Calculated properties

Formula	Symmetry	Case	Method	Result	expt.
Sc7GaN7	P4/mmm	-	r2SCAN	Wulff-averaged surface energy 0.70 J m⁻²; fraction of the Wulff shape covered by the predominant {hkl} family 63 %; flatness of the crystal's equilibrium form 3.61; crystal elongation from the Wulff construction 1; equilibrium morphology sphericity 0.68; E_f of a 5 nm nanoparticle -1.850 eV/atom	-
V2O5	P4/nmm	-	HSE06	calculated band gap Eg 2.58 eV	V2O5 (orthorhombic Pmmn): optical gap = 2.08 eV (powder, 300 K, UV-vis diffuse reflectance)
Lu7ScHf6N14	P1	-	r2SCAN	ρ 12.25 g/cm3; E_compound − E_competing phases 2 meV atom⁻¹; cohesion energy 7.03 eV/atom; density of states at the Fermi energy 0.20 per eV per atom	-
Cu7O8	C2/m	(100) surface	r²SCAN+U+rVV10	γ_surf 0.39 J m⁻²	-